Simulation summary

With PBE+D3(BJ), we obtain for HfSnSe$_{4}$ (P$\bar{3}$m1) (-0.8% isotropic strain within the (0001) plane) an average volume per atom of 24.7 Å^3/atom.

Measurements on unstrained Ag2O (Pn-3m) find a volume of 17.98 Å³/atom (diffraction). With DFT-r2SCAN, we obtain for cuprite-type silver oxide (+1.6% isotropic strain within the (001) plane) an average volume per atom of 17.9 Å^3/atom.

Calculations on NbTaN$_{2}$ (P$\bar{6}$m2) (ordering with P$\bar{6}$m2 symmetry, 25% of pairs unlike) with PET-MAD-S 1.6 (machine-learned potential) yield an average volume per atom of 10.8 Å^3/atom.

With PET-OMat-S (machine-learned potential), we obtain for AlBN2 (P3m1) (at 8 GPa) an average volume per atom of 8.1 Å^3/atom.

Experiment gives unstrained Mg3As2 (Pn-3m) a volume of 22.70 Å³/atom (diffraction). With DFT-PBEsol, we obtain for beta-magnesium arsenide (P$\bar{3}$m1) (+2% isotropic strain within the (10$\bar{1}$0) plane) an average volume per atom of 21.5 Å^3/atom.

With PET-MAD-S 1.6+D3(BJ) (machine-learned potential), we obtain for Ba$_{3}$Si$_{4}$ (P4$_{2}$/mnm) (+0.75% isotropic strain within the (110) plane) an average volume per atom of 30.5 Å^3/atom.

With DFT-r2SCAN, we obtain for Y$_{3}$Ga$_{4}$N$_{7}$ (C2/m) an average volume per atom of 12.1 Å^3/atom.

Calculations on In$_{3}$GaSe$_{4}$ (I$\bar{4}$2m) with PET-MAD-S 1.6 (machine-learned potential) yield an average volume per atom of 27.3 Å^3/atom.

Measurements on unstrained ZrO2 (Pca21) find a volume of 11.28 Å³/atom (diffraction). Calculations on ZrO2 (Pca21) (+1.5% uniaxial strain along [010]) with DFT-PBE yield an average volume per atom of 11.7 Å^3/atom.

In experiments on Na2SO4 (Fddd), the volume is 12.67 Å³/atom (diffraction). With MACE-MPA-0+D3(BJ) (machine-learned potential), we obtain for thenardite (Na2SO4) (Fddd) an average volume per atom of 12.7 Å^3/atom.

With RPBE, we obtain for RuCoNiSi$_{6}$ (Imm2) an average volume per atom of 14.1 Å^3/atom.

Calculations on MgZnO$_{2}$ (R3m) (6 GPa) with PET-OMat-S (machine-learned potential) yield an average volume per atom of 11.8 Å^3/atom.